First-principles data

## Mg$_6$SnZnSe$_8$ (space group #12)
DFT-PBE results
ΔE$_f$: -1.00 eV per atom

## AlInGa6P2As6 (space group Cm), +1.5% shear strain between [100] and [010]
GFN1-xTB (tight binding) results
ΔE vs. the undeformed cell: 0.459 meV per atom
shear stress σ$_s$: 0.445 GPa

## HfZrBi$_2$ICl, two-dimensional structure
HSE03 results
calculated band gap: 0.00 eV

## SiGe (space group #6), (001) biaxial strain, ε$_∥$ = +2%, ε$_⊥$ = 0
DFT-PBE results
average nearest-neighbor distance ⟨d$_{NN}$⟩: 2.435 Å
shortest Si–neighbor distance in the first coordination shell: 2.383 Å
longest Si bond length in the first coordination shell: 2.486 Å

## Zr10AlGaSn6 (space group P-31m)
LAK results
near-Fermi-level density of states (DOS, window half-width ≈ 0.4 eV): 0.556 states/eV per atom

## InGaP$_2$ (space group #156), +2% strain applied along the [0001] axis
GW (G0W0 from PBE) results
calculated E$_g$^dir: 1.209 eV
experimental value: unstrained Ga0.5In0.5P (alloy, F-43m): band gap = 1.9 eV (298 K, direct, random alloy (disordered Ga/In))

## Fe$_5$Ni (space group #65), (001) plane strained biaxially by -0.75%
DFT-PBE results
lattice parameter a: 4.012 Å
lattice parameter b: 8.581 Å
length of lattice vector c: 4.071 Å
density: 8.008 g/cm3
average nearest-neighbor distance ⟨d$_{NN}$⟩: 2.461 Å
shortest Ni–neighbor distance in the first coordination shell: 2.465 Å

## delta-vanadium nitride
revPBE results
near-Fermi-level density of states (DOS, window half-width ≈ 0.2 eV): 0.887 states/eV per atom

## ReFe$_2$Si (space group #225)
DFT-PBEsol results
calculated band gap: 0.00 eV

## Mg3B2MnO8 (space group Pmc21)
PBE+U results
ΔE$_f$: -2.79 eV per atom

## MgSnO$_2$ (space group #11)
rev-vdW-DF2 results
density: 4.490 g/cm3
average nearest-neighbor distance ⟨d$_{NN}$⟩: 2.043 Å
lattice parameter a: 4.987 Å
lattice parameter b: 3.559 Å
length of lattice vector c: 7.494 Å
cell angle beta (conventional cell): 103.3 degrees

## BaLu$_2$Ti (space group #187)
rSCAN results
near-Fermi-level density of states (DOS, window half-width ≈ 0.2 eV): 1.044 states/eV per atom
avg. Fermi velocity v$_F$: 3.002 10⁵ m/s

## Cu4SbAs (space group P4mm), +2.25% biaxial strain in the (001) plane
DFT-PBE results
mean atomic volume: 16.0 Å³ per atom

## InGa$_5$N$_6$ (space group #146), (11$\bar{2}$0) plane strained biaxially by -0.8%
GFN1-xTB (tight binding) results
mean atomic volume: 13.4 Å³ per atom

## LiMg$_2$Pt (space group #225), (001) plane strained biaxially by -0.5%
DFT-PBE results
remark: without LO-TO splitting
highest optical phonon frequency at Γ: 393 cm-1

## CoMnVS$_4$ (space group #74)
MACE-MPA-0 (machine-learned potential) results
lowest zone-center optical phonon frequency (negative if imaginary): 45.31 cm-1

## AlInGa6Sb6As2 (space group Imm2), under uniaxial strain of -2.4% in the [010] direction
DFT-r2SCAN results
longest Sb bond length in the first coordination shell: 2.726 Å
strain averaged over the two transverse directions: 0.587 %

## CSiGe (space group Cm)
SevenNet-0 (machine-learned potential) results
remark: doubtful: it relaxed to a cell whose proportions differ from the given one's by over 8%
mean atomic volume: 14.3 Å³ per atom

## NiZrF6 (space group Fm-3m)
PET-OMat-S (machine-learned potential) results
mean atomic volume: 16.5 Å³ per atom

## LiCH3O3 (space group Pna21), at 1 GPa
HSE06@PBE results
calculated band gap: 7.27 eV

## LuOs$_3$B$_2$ (space group #191), (10$\bar{1}$0) biaxial strain, ε$_∥$ = +1.6%, ε$_⊥$ = 0
PET-MAD-S 1.6 (machine-learned potential) results
ΔE vs. the undeformed cell: 10.49 meV per atom
average in-plane normal stress (+ tensile, − compressive): 7.682 GPa

## MgZnO$_2$ (space group #156)
DFT-PBEsol results
mean atomic volume: 11.8 Å³ per atom

## Na2CuCl3 (space group P-3m1)
optB88-vdW results
remark: doubtful
orientationally averaged effective hole mass (harmonic average): 3.810 mₑ

## cubic SZO (space group #221)
DFT-PBEsol results
mean atomic volume: 14.0 Å³ per atom
experimental value: SrZrO3 (Pnma): volume = 13.79 Å³/atom (diffraction)